Simulation summary

Q: What does rMS-RPBEl give for Ti2WAl2 (space group C2/m) (+1.2% biaxial strain in the (001) plane)?
A: The calculated band gap is 0.00 eV.

Task: estimate the MACE-MPA-0 (machine-learned potential) result for Ba2LuWO6 (barium lutetium tungsten oxide) (space group P4/mmm) (+1% uniaxial deformation along [100]).
Answer: energy relative to the unstrained cell 0.896 meV/atom and uniaxial stress, positive in tension 1.861 GPa

Task: estimate the PET-OMAD-S (machine-learned potential) result for strontium titanate (space group I4/m) (ε_biax = -1% in the (001) plane).
Answer: energy relative to the unstrained cell 0.761 meV/atom and mean in-plane stress, positive in tension -0.940 GPa

Task: estimate the BEEF-vdW result for Au2AsBi (space group I-42d) (with the lattice vectors of Tl2AsBi).
Answer: density of states within about 0.2 eV of the Fermi level 0.890 states/eV per atom

Task: estimate the Hartree-Fock result for Cd3CaO4 (cadmium calcium oxide) (space group Cmmm) (remark: doubtful: the run may have ended in a false, metastable or unconverged electronic or spin state).
Answer: calculated band gap 9.19 eV

Q: What does SCAN+rVV10 give for intermetallic AgCuBi (space group I4/mmm) (+1.2% uniaxial deformation along [100])?
A: The density of states within about 0.2 eV of the Fermi level is 0.422 states/eV per atom, the energy relative to the unstrained cell is 0.633 meV/atom and the uniaxial stress, positive in tension is 0.879 GPa.

In the lab, unstrained LuVO4 (I41/amd) shows a band gap of 3.79 eV (normal-incidence reflectance maximum).
Task: estimate the DD-PBE0 result for zircon lutetium orthovanadate (+0.5% uniaxial deformation along [110]).
Answer: calculated band gap 4.94 eV

Task: estimate the HSE06 result for Mg6Zn4CdSi (magnesium zinc cadmium silicide) (space group Cmmm) (remark: doubtful).
Answer: density of states within about 0.4 eV of the Fermi level 0.281 states/eV per atom

Q: What does r²SCAN give for Li4TiS4 (lithium titanium sulfide) (space group I-42m)?
A: The calculated band gap is 2.76 eV.

Task: estimate the PET-OMAD-S (machine-learned potential) result for Sn3C4 (space group C2/m) (remark: without LO-TO splitting).
Answer: highest zone-center phonon frequency 966 cm⁻¹

Q: What does r²SCAN give for Cd5Hg3S8 (cadmium mercury sulfide) (space group P3m1) (ε_biax = -0.8% in the (11-20) plane)?
A: The mean electron effective mass is 0.09 electron masses.

Q: What does r²SCAN give for FeCoRuGe (iron cobalt ruthenium germanide) (space group R3m)?
A: The density is 9.565 g/cm³ and the mean distance to the nearest neighbour is 2.533 Å.

Q: What does LDA give for carbon diselenide (space group P-3m1)?
A: The volume is 15.6 Å³ per atom.

Task: estimate the HSE06 result for CrMnSe4 (chromium manganese selenide) (space group C2/m).
Answer: density of states within about 0.2 eV of the Fermi level 0.248 states/eV per atom, spin polarisation near the Fermi level 37.91 % and largest spin moment on one atom 3.682 μB

Experiment gives C2H4N4 (P21/c) at ambient pressure a volume of 10.72 Å³/atom (200 K, diffraction).
Q: What does rVV10 give for C2H4N4 (space group P21/c) (1 GPa)?
A: The volume is 9.8 Å³ per atom.

Q: What does PBEsol give for intermetallic V2RuPt (space group Cmmm)?
A: The density of states within about 0.4 eV of the Fermi level is 0.835 states/eV per atom.

Task: estimate the PBEsol result for tantalum trioxide (space group Pm-3m).
Answer: formation energy -2.28 eV per atom

Q: What does r²SCAN give for TlSeO2F (space group P21/m)?
A: The hole mass (harmonic mean over directions) is 1.913 m_e.

Q: What does PBEsol give for Cs3KPd2H4 (cesium potassium palladium hydride) (space group Amm2) (with the lattice vectors of Cs3RbPd2H4)?
A: The elastic Debye temperature is 115.4 K.

Q: What does HSE06 give for Ba3CaTe2Se2 (space group Pm)?
A: The calculated band gap is 2.35 eV.

Q: What does r²SCAN give for Ca3Re2O7 (calcium rhenium oxide) (space group I4/mmm)?
A: The density of states within about 0.4 eV of the Fermi level is 0.360 states/eV per atom.

Task: estimate the RPA@r2SCAN result for RhNiAgIr3 (space group Amm2).
Answer: formation energy 0.38 eV per atom

Q: What does GFN1-xTB (tight binding) give for Sn9Si7 (space group P3m1) (at 6 GPa)?
A: The volume is 25.6 Å³ per atom.

Q: What does GLLB-SC give for CdSiN2 (space group I-42d) (ε_biax = +1.2% in the (001) plane)?
A: The mean electron effective mass is 0.32 electron masses.